Crystal & Space group & System & Method & Volume [Å³/atom] & measured \\
\hline
alpha-tin & - & - & DFT-PBEsol & 35.1 & volume 34.19 Å³/atom (diffraction) \\
TaNbNi6 & P4/mmm & - & DFT-PBE & 12.5 & - \\
Ti₃Ta₂Nb₃C₄ & P3m1 & - & PET-OMAD-S (machine-learned potential) & 13.4 & - \\
TaNbSe₅ & Amm2 & - & DFT-PBEsol & 27.5 & - \\
Na₂FeCdAs₂ & P4̄m2 & spins alternating (100) planes & DFT-PBEsol & 20.7 & - \\
KTaSe₃ & Pm3̄m & - & DFT-PBEsol & 25.8 & - \\
Al₂SSe₂ & P3m1 & at 3 GPa & PBE+D3(BJ) & 19.1 & - \\
KAsCO & R3m & - & SevenNet-0 (machine-learned potential) & 29.0 & - \\